Crystal & Space group & System & Functional & Result & expt. \\
\hline
monoclinic La$_{2}$Co$_{2}$Al & C2/c & - & r2SCAN meta-GGA & mass density 6.73 g/cm^3; cohesive energy E$_{c}$ 4.31 eV/atom; density of states at the Fermi energy 0.686 per eV per atom & - \\
orthorhombic LuAsO$_{3}$ & Pnma & - & r2SCAN meta-GGA & magnetic moment per atom 0.00 μB per atom & - \\
half-Heusler YPtSb & - & - & r2SCAN+rVV10 & mean atomic volume 23.5 Å³ per atom & volume 23.05 Å³/atom (diffraction) \\
hexagonal HfMoB$_{2}$C & P-6m2 & rich: C & r2SCAN meta-GGA & surface formation energy of the most favourable termination of the easiest face at the C-rich extreme 2.47 J/m²; WF of the most easily formed facet in its most stable termination at the carbon-rich chemical potential limit 5.12 eV & - \\
tetragonal Rh$_{2}$ZrSn(111) surface & I4/mmm & - & r2SCAN meta-GGA & E$_{surf}$ 1.67 J/m² & - \\
Mn4FeGe3 & P-31m & (10-12) surface & r2SCAN meta-GGA & E$_{surf}$ 1.28 J/m² & - \\
Zn9C8H12Cl18 & C2 & - & HSE06 hybrid DFT & calculated E$_{g}$^dir 3.39 eV & - \\
B2 HfPd & - & - & r2SCAN meta-GGA & bulk modulus 163 GPa & - \\
GaMo4S8 & F-43m & - & r2SCAN meta-GGA & mass density 5.03 g/cm^3; E$_{hull}$ (compound itself excluded from the hull) -12 meV atom⁻¹; cohesive energy E$_{c}$ 4.70 eV/atom & - \\
orthorhombic CuAsS$_{2}$(001) surface & Pnma & - & r2SCAN+rVV10 & E$_{surf}$ 0.30 J/m² & - \\
trigonal Bi$_{2}$Te$_{3}$O$_{12}$ & P-3m1 & - & r2SCAN meta-GGA & shear modulus G 42 GPa; Young's modulus of elasticity 106 GPa & - \\
LaGaSb2 & C2221 & - & r2SCAN+rVV10 & ΔH$_{f}$ -0.83 eV/atom & - \\
L12-ordered NiPt$_{3}$ & - & - & r2SCAN meta-GGA & mean atomic volume 14.3 Å³ per atom & - \\
rhombohedral La$_{8}$SiTe$_{4}$S$_{3}$ & R-3m & - & r2SCAN+rVV10 & shear modulus G 37 GPa; Young's modulus of elasticity 93 GPa & - \\
cubic HgIn$_{2}$Se$_{2}$S$_{2}$ & F-43m & - & r2SCAN+rVV10 & ΔH$_{f}$ -0.60 eV/atom & - \\
orthorhombic AgHgVO$_{4}$(100) surface & Pnma & - & r2SCAN meta-GGA & E$_{surf}$ 0.56 J/m² & - \\
black dioptase (CuSiO$_{3}$) & - & - & r2SCAN meta-GGA & mass density 2.98 g/cm^3; E$_{hull}$ (compound itself excluded from the hull) 50 meV atom⁻¹; cohesive energy E$_{c}$ 5.49 eV/atom & - \\
orthorhombic BiO(NO$_{3}$) & Ibca & - & optB86b-vdW & mean atomic volume 12.6 Å³ per atom & - \\
triclinic Zr$_{16}$N$_{17}$ & P-1 & - & r2SCAN meta-GGA & shear modulus G 158 GPa; Young's modulus of elasticity 391 GPa & - \\
Mg4PoSe3 & Pmn21 & - & r2SCAN+rVV10 & lowest antisite pair formation energy 5.40 eV & - \\
monoclinic Rb$_{4}$Sc$_{14}$Se$_{14}$S$_{7}$ & C2/m & - & r2SCAN meta-GGA & shear modulus G 29 GPa; Young's modulus of elasticity 72 GPa & - \\
Mg9Mo3O16 & P2 & - & r2SCAN+U & bulk modulus 146 GPa & - \\
rhombohedral Ag$_{6}$SnF$_{12}$ & R-3 & - & r2SCAN meta-GGA & mean atomic volume 15.1 Å³ per atom & - \\
rhombohedral LiAl(CO$_{3}$)$_{2}$ & R-3 & - & HSE06 hybrid DFT & calculated E$_{g}$^dir 7.35 eV & - \\